DFT results

Formula	Space group	Case	experimental value	Theory	Result
ScTaP2	P4/mmm	-	-	PBEsol	lowest zone-centre optic mode frequency (negative when imaginary) 109.9 cm^-1
MgMoO4	P2_1/c	-	MgMoO4 (C2/m): refractive index = 1.82 (powder, at 589 nm, least principal value, grain immersion in white light)	PBEsol	lowest zone-centre optic mode frequency (negative when imaginary) 14.30 cm^-1; average high-frequency dielectric constant 2.055; static refractive index n(0) averaged over directions 1.434
NbSe	P6_3/mmc	-	-	LDA	lowest zone-centre optic mode frequency (negative when imaginary) 141.7 cm^-1
BaCu2As2	P4/mmm	on the lattice of BaPd2As2	-	PET-MAD-S 1.6 (machine-learned potential)	lowest zone-centre optic mode frequency (negative when imaginary) 65.02 cm^-1
Cd3ZnTe4	Amm2	+3% uniaxial deformation along [100], cell otherwise fixed	-	PBEsol	lowest zone-centre optic mode frequency (negative when imaginary) 30.58 cm^-1
Ca3BiBrCl2	P4/mmm	-	-	r2SCAN	lowest zone-centre optic mode frequency (negative when imaginary) -33.08 cm^-1; average high-frequency dielectric constant 4.422; static refractive index n(0) averaged over directions 2.103; birefringence (n_e − n_o) -0.050
SrTaNO2	P4mm	-	-	PBEsol	lowest zone-centre optic mode frequency (negative when imaginary) 102.9 cm^-1
In2BiSbS6	Pmn21	+0.75% biaxial strain in the (100) plane	-	r2SCAN	lowest zone-centre optic mode frequency (negative when imaginary) 22.36 cm^-1
MgCdPt2In2	P-4m2	-	-	PBEsol	lowest zone-centre optic mode frequency (negative when imaginary) 72.52 cm^-1
Ru2IrNi2Al5	P4mm	-	-	PET-OMat-S (machine-learned potential)	lowest zone-centre optic mode frequency (negative when imaginary) 73.95 cm^-1
KLiO	Cmce	-	-	PBEsol	lowest zone-centre optic mode frequency (negative when imaginary) -25.94 cm^-1; average high-frequency dielectric constant 3.087; static refractive index n(0) averaged over directions 1.757
Sr2PtZn	Amm2	-	-	PET-OMAD-S (machine-learned potential)	lowest zone-centre optic mode frequency (negative when imaginary) 78.93 cm^-1